According to r2SCAN meta-GGA, Ag6ZnGa (P-6m2, no. 187) (at 6 GPa) has an a of 5.640 Å, a c lattice constant of 4.606 Å, a density of 10.24 g cm⁻³, a mean nearest-neighbor separation of 2.796 Å, a shortest Zn nearest-neighbour distance of 2.809 Å and a first-shell Zn bond distance (max.) of 2.820 Å. According to r2SCAN meta-GGA, Ag4NiIn3 (P2/m, no. 10) (+3% biaxial strain in the (100) plane) has an a of 4.597 Å, a unit-cell parameter b of 3.487 Å, a c lattice constant of 9.687 Å, a density of 9.085 g cm⁻³, a mean nearest-neighbor separation of 2.782 Å and a shortest Ag nearest-neighbour distance of 2.868 Å. According to r2SCAN meta-GGA, monoclinic CoGe (C2/m) has an a of 11.61 Å, a unit-cell parameter b of 3.712 Å, a c lattice constant of 4.876 Å, a density of 8.425 g cm⁻³, a mean nearest-neighbor separation of 2.371 Å and an interaxial angle β in the conventional cell of 99.23 degrees. Experiment gives it a = 11.65, b = 3.807, c = 4.945 Å (on the paper's own axes) and a density of 8.24 g/cm³ (Ni3Sn4 type, pycnometric). According to r2SCAN meta-GGA, Cd3Zn3SeTe5 (P3m1, no. 156) has an a of 4.412 Å, a c lattice constant of 21.96 Å, a density of 5.609 g cm⁻³ and a mean nearest-neighbor separation of 2.677 Å. At the DFT (PBEsol) level, Au4GeSb3 (Pm-3m, no. 221) shows an a of 5.590 Å, a density of 11.65 g cm⁻³ and a mean nearest-neighbor separation of 2.795 Å. According to r2SCAN+rVV10, ordered Ge0.8Si0.2C (R3m, no. 160) (at 8 GPa) has an a of 2.996 Å, a c lattice constant of 43.99 Å, a density of 5.515 g cm⁻³, a mean nearest-neighbor separation of 1.865 Å, a shortest Si nearest-neighbour distance of 2.394 Å and a first-shell Si bond distance (max.) of 2.394 Å. At the DFT (PBEsol) level, BaLaMn2S5 (P4/mmm, no. 123) shows an a of 4.678 Å, a c lattice constant of 8.805 Å, a density of 4.708 g cm⁻³, a mean nearest-neighbor separation of 2.512 Å, a shortest S nearest-neighbour distance of 2.307 Å and a first-shell S bond distance (max.) of 2.360 Å. At the HSE06 hybrid DFT level, Pb2Zr3O8 (C2/m, no. 12) (+0.5% biaxial strain in the (010) plane) shows an a of 12.66 Å, a unit-cell parameter b of 6.441 Å, a c lattice constant of 5.570 Å, a density of 6.357 g cm⁻³, a mean nearest-neighbor separation of 2.123 Å and a shortest O nearest-neighbour distance of 2.065 Å. At the r2SCAN meta-GGA level, LiS (P63/mmc, no. 194) shows an a of 3.960 Å, a c lattice constant of 9.580 Å, a density of 1.991 g cm⁻³, a mean nearest-neighbor separation of 2.360 Å and a shortest distance between lithium and a neighbouring atom of 2.524 Å. At the r2SCAN meta-GGA level, Ca2ZrS2Se2 (I4/mmm, no. 139) (at 2 GPa) shows an a of 4.860 Å, a c lattice constant of 14.93 Å, a density of 3.704 g cm⁻³, a mean nearest-neighbor separation of 2.597 Å, a shortest Ca nearest-neighbour distance of 2.801 Å and a first-shell Ca bond distance (max.) of 3.493 Å. At the r2SCAN meta-GGA level, MnCoPd2Ni8 (P-1, no. 2) (+0.8% biaxial strain in the (001) plane) shows an a of 5.198 Å, a unit-cell parameter b of 5.644 Å, a c lattice constant of 5.718 Å, a density of 9.357 g cm⁻³, a mean nearest-neighbor separation of 2.469 Å and a shortest Pd nearest-neighbour distance of 2.528 Å. According to HSE06+D3, C16H8N2 (P-1, no. 2) has an a of 3.879 Å, a unit-cell parameter b of 8.376 Å, a c lattice constant of 9.052 Å, a density of 1.383 g cm⁻³, a mean nearest-neighbor separation of 1.168 Å and a shortest N nearest-neighbour distance of 1.157 Å. Experiment gives it a = 3.798, b = 8.391, c = 9.099 Å (103 K, X-ray diffraction, on the paper's own axes). According to r2SCAN+rVV10, ZrTaSnS6 (Cm) has an a of 19.03 Å, a unit-cell parameter b of 3.561 Å, a c lattice constant of 5.855 Å, a density of 4.881 g cm⁻³, a mean nearest-neighbor separation of 2.500 Å and an interaxial angle β in the conventional cell of 90.51 degrees. At the r2SCAN meta-GGA level, Ni2PdSn2 (P3m1, no. 156) (+1.5% biaxial strain in the (0001) plane) shows an a of 4.291 Å, a c lattice constant of 5.224 Å, a density of 9.192 g cm⁻³, a mean nearest-neighbor separation of 2.551 Å, a shortest Sn nearest-neighbour distance of 2.481 Å and a first-shell Sn bond distance (max.) of 2.891 Å. At the r2SCAN meta-GGA level, SrZrSe3 (Pnma, no. 62) shows an a of 9.034 Å, a unit-cell parameter b of 3.990 Å, a c lattice constant of 14.57 Å, a density of 5.256 g cm⁻³, a mean nearest-neighbor separation of 2.758 Å and a shortest Sr nearest-neighbour distance of 3.196 Å. At the HSE06 hybrid DFT level, AlB2N2P (P3m1, no. 156) (at 4 GPa) shows an a of 2.944 Å, a c lattice constant of 14.72 Å, a density of 3.233 g cm⁻³, a mean nearest-neighbor separation of 1.694 Å, a shortest B nearest-neighbour distance of 1.515 Å and a first-shell B bond distance (max.) of 1.953 Å.